DFT results

PBEsol0 run on monoclinic InScAl2O6 in P2_1/c, monoclinic finished: computed band gap = 4.12 eV
PBEsol run on rhombohedral MgGeN2 in R3m, rhombohedral, ε_biax = +1.5% in the (0001) plane (remark: doubtful: the gap is so narrow that the bands may be crossed or inverted) finished: computed band gap = 0.06 eV; vs experiment: MgGeN2 (Pna21): band gap = 4.28 eV (film, optical transmittance)
LDA run on γ-InSe in R3m, rhombohedral, 4.5 GPa finished: computed band gap = 0.36 eV; vs experiment: InSe (γ, R3m) at ambient pressure: band gap = 1.25 eV (single crystal, 298 K, PL peak energy, exfoliated multilayer flake about 20 nm thick, photoluminescence)
HSE06+D3(BJ)-ATM run on GaN, keeping the AlN lattice finished: computed band gap = 3.71 eV; vs experiment: unstrained GaN (P63mc): band gap = 3.39 eV (300 K)
GW (G₀W₀@PBE) run on monoclinic Mg2SiGeO6 in Cm, monoclinic finished: computed band gap = 6.22 eV
r²SCAN run on tetragonal Mg5LaY4 in P4/mmm, tetragonal, [100] axis strained uniaxially by -1.5% finished: computed band gap = 0.00 eV
PBE run on AlN, 10 GPa finished: computed band gap = 4.45 eV; vs experiment: AlN (wurtzite, P63mc) at ambient pressure: band gap = 6.0 eV (300 K)
LDA (VWN) run on LiTi3Se6 in P-3m1 finished: computed band gap = 0.00 eV
HSE06@PBE run on Cs2FBr in R-3m finished: computed band gap = 5.46 eV
GFN1-xTB (tight binding) run on 3R-MoS2 (remark: doubtful: it relaxed to a cell whose proportions differ from the given one's by over 8%) finished: computed band gap = 1.05 eV
HSE06@PBE run on ilmenite-type ZnGeO3 in R-3, at 1.5 GPa finished: computed band gap = 4.35 eV
PBE0 run on tetragonal HfZrO4 in P-4m2, tetragonal finished: computed band gap = 6.68 eV
vdW-DF-cx run on rhombohedral AlPSe3 in R-3, rhombohedral finished: computed band gap = 0.00 eV
rev-vdW-DF2 run on tetragonal TlGaBi2 in P4/mmm, tetragonal finished: computed band gap = 0.00 eV
HSE06@PBE run on Mg2SeS in P63mc finished: computed band gap = 3.75 eV
LDA run on wurtzite InP in P63mc finished: computed band gap = 0.69 eV; vs experiment: InP (P63mc): band gap = 1.42 eV (nanostructure, 300 K, photoluminescence)
B3LYP run on tetragonal Pb2HfSnO6 in P4/mmm, tetragonal finished: computed band gap = 4.11 eV
MS2 run on Zr2Se3S, 2D sheet finished: computed band gap = 0.82 eV
HSE06 run on Ti2Sn2MoSe10, sheet finished: computed band gap = 0.00 eV
HSE06@PBE run on Zn2PI, 2D sheet finished: computed band gap = 2.12 eV
GW (G₀W₀@PBE) run on tetragonal ZrO2 finished: computed band gap = 5.54 eV; vs experiment: band gap = 5.8 eV (tetragonal)
HSE06@PBE run on tetragonal CsGeI3 in P4/mbm, tetragonal (remark: doubtful: differences from other cells or methods may come from unequal k-meshes, smearings or other settings) finished: computed band gap = 1.01 eV; vs experiment: CsGeI3 (R3m): band gap = 1.6 eV
HSE06@PBE run on orthorhombic Al2TaNbO8 in Pnc2, orthorhombic finished: computed band gap = 4.95 eV
PBE run on monoclinic AlAg in C2/m, monoclinic, keeping the AlCu lattice finished: computed band gap = 0.00 eV